{"compound": "Hg4MgSTe4", "space_group": "I-4m2, tetragonal", "system": "1.5 GPa", "method": "r²SCAN", "change in volume [%]": -3.233}
{"compound": "beta-Ti3Au", "space_group": "Pm-3n", "method": "r2SCAN+SOC", "density of states within about 0.2 eV of the Fermi level [states/eV per atom]": 0.890}
{"compound": "ZnTi2Mg", "space_group": "P4mm, tetragonal", "system": "with the lattice vectors of MgSc2Zn", "method": "vdW-DF2", "density of states within about 0.2 eV of the Fermi level [states/eV per atom]": 1.226, "mean Fermi velocity [10⁵ m/s]": 2.064}
{"compound": "Zn2Mg2STe3", "space_group": "Cm, monoclinic", "method": "vdW-DF3-opt2", "mean electron mass [electron masses]": 0.16}
{"compound": "Pb2SnS3", "space_group": "Imm2", "method": "GGA-PBEsol", "lowest optical phonon at the zone centre (negative if imaginary) [cm⁻¹]": 38.74}
{"compound": "Hg2CdSe2Te", "space_group": "Imm2, orthorhombic", "system": "with the lattice vectors of MgHg2Se2Te", "method": "GGA-PBEsol", "remark": "without LO-TO splitting", "top optical phonon [cm⁻¹]": 185}
{"compound": "Cd2Hg5Te7", "space_group": "R3m", "method": "r²SCAN", "volume [Å³ per atom]": 35.4}
{"compound": "Al3CuNi2", "space_group": "Cmmm, orthorhombic", "system": "5 GPa", "method": "EAM (force field)", "volume [Å³ per atom]": 12.9}
{"compound": "LiNbO2", "space_group": "P63/mmc", "system": "+2% biaxial strain in the (10-10) plane", "method": "HISS", "volume [Å³ per atom]": 9.7, "experiment": "unstrained LiNbO2 (P63/mmc): volume = 9.66 Å³/atom (diffraction)"}
{"compound": "Rh3Si", "space_group": "P4/mmm, tetragonal", "method": "GGA-PBEsol", "net moment [μB per atom]": 0.22}
{"compound": "Cd3PbSe2S2", "space_group": "C2, monoclinic", "system": "[001], [010] shear strain component = +4.5%", "method": "GGA-PBEsol", "lowest optical phonon at the zone centre (negative if imaginary) [cm⁻¹]": 33.53, "mean electronic relative permittivity": 7.253, "long-wavelength refractive index (mean over directions)": 2.693}
{"compound": "double perovskite YBa2SbO6", "method": "r2SCAN+D3(BJ)", "energy of formation [eV per atom]": -3.02}
{"compound": "Bi2OS2", "space_group": "P4/nmm, tetragonal", "system": "[001], [100] shear strain component = +4.5%", "method": "r2SCAN+D3(BJ)", "energy relative to the unstrained cell [meV/atom]": 2.049, "shear stress [GPa]": 0.680}
{"compound": "PtHfLi4O6", "space_group": "C2, monoclinic", "method": "r2SCAN+D3(BJ)-ATM", "mean electronic relative permittivity": 4.334, "long-wavelength refractive index (mean over directions)": 2.082}
{"compound": "Si2GeSn", "space_group": "Fmm2, orthorhombic", "system": "+1% [001] uniaxial strain", "method": "GGA-PBEsol", "volume [Å³ per atom]": 25.3}
{"compound": "BaRbSb", "space_group": "P63/mmc, hexagonal", "method": "DFT-LDA", "calculated band gap [eV]": 0.00}